LuCu5 in F-43m, Zn substituting for Cu (6-fold site), 1 in 20 / DFT (PBE) / substitution energy -0.2 eV
AlIn2P2As in I-4m2 / DFT (PBEsol) / theoretical widest band gap in the vicinity of the Fermi level 0.854 eV / theoretical HOMO-LUMO energy gap ΔEHL 0.854 eV
CdCaBr4 in C2/m / DFT-LDA / cell volume per atom 29 Å^3/atom
Ga3P2As in Imm2, (010) surface, 11.7 Å film / HSE06@PBE / theoretical bandgap energy 1.5 eV
MnP-type platinum silicide / PET-MAD-S 1.6 (machine-learned potential) / cell volume per atom 15 Å^3/atom [lab value: volume = 14.79 Å³/atom (diffraction)]
cristobalite-type germania(001) in P4_12_12, 7.3 Å film / PW91 / theoretical Eg^dir 1.934 eV [lab value: bulk GeO2 (rutile, P42/mnm): band gap = 4.6 eV]
Mo3W4 in I4/mmm / PET-OMAD-S (machine-learned potential) / formation enthalpy 0.0 eV atom⁻¹
AuNaSe(11-20) in P6_3/mmc, 4.4 Å film / DFT (PBEsol) / IP 3.6 eV